First-principles data

1. ordered Cd0.25Zn0.75S (space group R3m): r2SCAN ρ_calc 4.333 g/cm³, mean nearest-neighbour distance 2.352 Å, length of lattice vector a 3.882 Å, c-axis lattice parameter 38.47 Å, ⟨dNN⟩ (S site, 4-fold coordination) 2.389 Å
2. gallium sulfide GaS (space group Fmm2): rVV10 calculated smallest direct gap 1.184 eV; vs measured: GaS (P63/mmc): smallest direct gap 2.92 eV (modulated reflectance at room temperature)
3. Ge7C (space group Amm2), +1.6% isotropic strain within the (001) plane: r2SCAN+D3(BJ) average DOS within approximately ±0.2 eV of the Fermi level 0.104 states/eV per atom, E_strain 4.682 meV/atom, average in-plane stress (σxx + σyy)/2 (tensile > 0) 2.306 GPa
4. Mg5CdPt4Au2 intermetallic (space group I4/mmm): HSEsol calculated band gap 0.00 eV